Calculated properties

rhombohedral Ge1 Si1 in R-3m, no. 166 by PET-OMat-S (machine-learned potential) -> volume 22.0 Å³/atom
Ni2WMoO8 in C2/m by PBE+U -> net moment 0.33 μB/atom
rhombohedral Mg1 Ni1 O6 Ti2 in R3, no. 146, 2.5 GPa by PBEsol -> largest spin moment on one atom 1.482 μB
rock-salt MgO, (111) in-plane biaxial strain of +1.5% by GW (G₀W₀@PBE) -> theoretical smallest direct gap 6.805 eV; vs experiment: unstrained MgO (Fm-3m): band gap = 7.8 eV
cubic Ba1 Bi1 Na1 Nb1 O6 in F-43m, no. 216, 8 GPa by PBE -> density of states within about 0.2 eV of the Fermi level 0.172 states/eV per atom
hexagonal Ba1 S6 Sr1 Ti2 in P-6m2, no. 187 by LDA (remark: doubtful: it includes the strain energy of another functional's geometry) -> energy of formation -1.76 eV/atom
monoclinic Ge1 Ni1 Pt1 Si1 in P2_1, no. 4 by PET-OMat-S (machine-learned potential) -> volume 14.4 Å³/atom
orthorhombic O3 Sr1 Ti1 in Pnma, no. 62, using the SrHfO3 cell parameters by PBEsol -> mean distance to the nearest neighbour 2.191 Å, mean distance from the Ti site to its 6 nearest neighbours 2.032 Å
monoclinic C4 Ge3 Si7 in Cm, no. 8 by PET-OMAD-S (machine-learned potential) -> shear modulus (Hill average) 78.79 GPa, Young's modulus (Hill average) 197.3 GPa, Poisson's ratio (Hill average) 0.252, longitudinal speed of sound in a polycrystal 7.791 km/s, transverse speed of sound in a polycrystal 4.487 km/s, elastic Debye temperature 615.2 K
hexagonal Cu1 N2 Si1 in P-6m2, no. 187 by LDA -> volume 10.3 Å³/atom
orthorhombic Ca2 Ge4 Hf1 Mg2 Sc1 in Amm2, no. 38, (001) in-plane biaxial strain of +0.8% by PBEsol -> density of states within about 0.2 eV of the Fermi level 0.364 states/eV per atom, energy relative to the unstrained cell 1.096 meV/atom, mean in-plane stress, positive in tension 1.222 GPa
monoclinic Cd1 O4 Zn3 in Cm, no. 8, 12 GPa by PBE -> hole mass (harmonic mean over directions) 0.281 m_e
rhombohedral B1 P1 in R3m, no. 160 by LDA -> elastic constant C33 18.51 GPa, elastic constant C44 8.57 GPa
2H-WSe2 in P63/mmc, +1.2% biaxial strain in the (0001) plane by GFN1-xTB (tight binding) -> theoretical band gap 1.36 eV; vs experiment: unstrained WSe2 (layer-type, P63/mmc): band gap = 1.2 eV
Br2 Cd1, free-standing 2D crystal by LDA -> electron affinity 4.22 eV
tetragonal Hg1 I4 Zn1 in P-4m2, no. 115 by PET-OMat-S+D3(BJ) (machine-learned potential) -> energy of formation -0.70 eV/atom
CaGa4O7 in C2/c, -1% uniaxial strain along [001] by HSE06@PBE -> theoretical band gap 4.14 eV
ZnSiN2 in P-6m2 by PBEsol -> density 4.417 g/cm³, mean distance to the nearest neighbour 1.805 Å, lattice constant a 3.127 Å, lattice constant c 5.393 Å, mean distance from the Zn site to its 3 nearest neighbours 1.805 Å
Ge2PBr, sheet, -2% biaxial strain in its plane by HSE03 -> electron affinity 4.07 eV
trigonal C2 Si1 Ti1 in P3m1, no. 156 by PBEsol -> energy of formation -0.12 eV/atom
tetragonal As1 Ga2 N1 in P-4m2, no. 115 by PBEsol (remark: without LO-TO splitting) -> top optical phonon 454 cm-1
As1 Cl1 Cu1 Sc1, free-standing 2D crystal by LDA (VWN) -> theoretical band gap 0.00 eV
trigonal Hf1 Te2 in P-3m1, no. 164 by optB88-vdW -> lowest optical phonon at the zone centre (negative if imaginary) 93.96 cm⁻¹
trigonal S4 Sn1 Zr1 in P3m1, no. 156 by PBE+D3(BJ) -> mean electron mass 0.66 m_e
tetragonal Ca1 Cu1 Se2 in P4/mmm, no. 123 by PBE (remark: without LO-TO splitting) -> top optical phonon 229 cm-1
rhombohedral As1 Ga1 in R-3m, no. 166, using the GaP cell parameters by PBE -> theoretical smallest direct gap 1.107 eV; vs experiment: unstrained As1 Ga1 (zincblende, F-43m): band gap = 1.43 eV
orthorhombic Br1 Cs1 Ge1 I2 in Pmmm, no. 47, uniaxial strain ε = +1% along [100] by PBEsol -> hole mass (harmonic mean over directions) 0.306 m_e, energy relative to the unstrained cell 0.304 meV/atom, uniaxial stress, positive in tension 0.272 GPa
trigonal Hg1 S2 Zn1 in P3m1, no. 156 by PET-MAD-S 1.6 (machine-learned potential) -> volume 22.7 Å³/atom
tetragonal O2 Pb1 Sn1 in P4mm, no. 99 by LDA -> mean electron mass 0.24 m_e
Al4PSb3 in Pmm2, -1% biaxial strain in the (001) plane by PBEsol -> hole mass (harmonic mean over directions) 0.314 m_e, energy relative to the unstrained cell 1.554 meV/atom, mean in-plane stress, positive in tension -0.917 GPa
monoclinic Ge4 Sn3 Te7 in C2/m, no. 12, (010) in-plane biaxial strain of +1.5% by r2SCAN -> longest distance from Ge to its first shell of neighbours 3.251 Å, strain normal to the (010) plane -0.732 %
rhombohedral BaTiO3, uniaxial strain ε = -3.6% along [1-100] by PBE -> volume 13.4 Å³/atom; vs experiment: unstrained BaTiO3 (R3m): volume = 12.83 Å³/atom (diffraction)